PBEsol gives Cs₂TaOBr₅ [No. 107] a computed smallest direct gap of 1.914 eV.
r²SCAN0 predicts that Cu₂CdSiTe₄ [No. 40] (+4.5% shear deformation between [100] and [010]) has a computed smallest direct gap of 2.047 eV.
rev-vdW-DF2 predicts that Hf₂VS₆ (hafnium vanadium sulfide) [No. 148] (under biaxial strain of +3% in the (0001) plane, other dimensions fixed) has a density of states within about 0.2 eV of the Fermi level of 0.557 states/eV per atom, a spin polarisation near the Fermi level of 95.81 %, a largest spin moment on one atom of 1.105 μB, an energy relative to the unstrained cell of 16.69 meV/atom and a mean in-plane stress, positive in tension of 4.301 GPa.
PBEsol predicts that In₂AlPAs₂ [No. 164] has a density of states within about 0.2 eV of the Fermi level of 0.482 states/eV per atom.
PET-OMAD-S (machine-learned potential) predicts that BaYAgTe₃ (barium yttrium silver telluride) [No. 63] has a volume of 31.1 Å³/atom. As measured, it has a volume of 31.42 Å³/atom (diffraction).
sX-LDA gives AlB₂As₃ [No. 186] (constrained to the AlB₂P₃ lattice) a computed band gap of 0.00 eV.
MACE-MPA-0 (machine-learned potential) gives MnFe₄PdPt₂ intermetallic [No. 47] a shear modulus (Hill average) of 73.48 GPa, a Young's modulus (Hill average) of 191.2 GPa, a Poisson's ratio (Hill average) of 0.301, a longitudinal speed of sound in a polycrystal of 4.690 km/s, a transverse speed of sound in a polycrystal of 2.501 km/s and an elastic Debye temperature of 347.7 K.
r2SCAN gives ordered In₀.₈Ga₀.₂P₀.₆As₀.₄ [No. 44] a computed band gap of 0.61 eV.